DFT results

compound	space group	theory	volume [Å3/atom]	experimental value
rock-salt GaN	Fm-3m	DFT-PBEsol	9.4	GaN (P63mc): volume = 11.52 Å³/atom (diffraction)